First-principles data

1. Fe2RhCo (space group P4/mmm, No. 123): PET-OMat-S (machine-learned potential) volume per atom 12.6 Å³ per atom
2. Sn2CGe (space group Pmn21), at 3 GPa: PET-OMat-S (machine-learned potential) volume per atom 21.4 Å³ per atom
3. PdNiSi2 (space group Pmc2_1, No. 26), -1% biaxial strain in the (100) plane: PET-OMat-S (machine-learned potential) volume per atom 13.5 Å³ per atom
4. SnSiO4 (space group P2, No. 3): GGA-PBEsol volume per atom 14.0 Å³ per atom
5. Ni2In3 (space group P-3m1): LDA volume per atom 16.9 Å³ per atom; vs observed: volume = 17.65 Å³/atom (diffraction)
6. stannite copper cadmium tin sulfide: CHGNet 0.3.0 (machine-learned potential) volume per atom 21.7 Å³ per atom
7. CaSnO2Se (space group Amm2, No. 38): GGA-PBE volume per atom 18.1 Å³ per atom
8. SrSnO3 (strontium stannate) (space group R-3, No. 148): PET-MAD-S 1.6 (machine-learned potential) volume per atom 14.7 Å³ per atom; vs observed: SrSnO3 (Pnma): volume = 13.07 Å³/atom (diffraction)
9. Ta5CO4 (space group R-3m, No. 166), at 3 GPa: GGA-PBE volume per atom 11.0 Å³ per atom
10. tetragonal CsPb2Cl5 (space group I4/mcm), at 2 GPa: GGA-PBEsol volume per atom 26.9 Å³ per atom; vs observed: CsPb2Cl5 (I4/mcm) at ambient pressure: volume = 30.19 Å³/atom (223 K, diffraction)
11. GeSi11 (space group Pmm2): GGA-PBE volume per atom 20.8 Å³ per atom
12. alpha-alumina, at 15 GPa: LDA volume per atom 7.9 Å³ per atom; vs observed: Al2O3 (R-3c) at ambient pressure: volume = 8.47 Å³/atom (300 K, diffraction)
13. B3 aluminum arsenide, +1.5% uniaxial strain along [111]: MACE-MPA-0 (machine-learned potential) volume per atom 23.5 Å³ per atom; vs observed: unstrained AlAs (F-43m): volume = 22.67 Å³/atom (diffraction)
14. Sn2C3Si3 (space group Cm): GGA-PBEsol volume per atom 15.1 Å³ per atom
15. Cs6OCl4 (space group R-3c, No. 167): MACE-MPA-0 (machine-learned potential) volume per atom 40.8 Å³ per atom; vs observed: volume = 38.18 Å³/atom (diffraction)
16. Sn2S2SeTe (space group P3m1), -1% biaxial strain in the (0001) plane: PBE+D3(BJ) volume per atom 24.9 Å³ per atom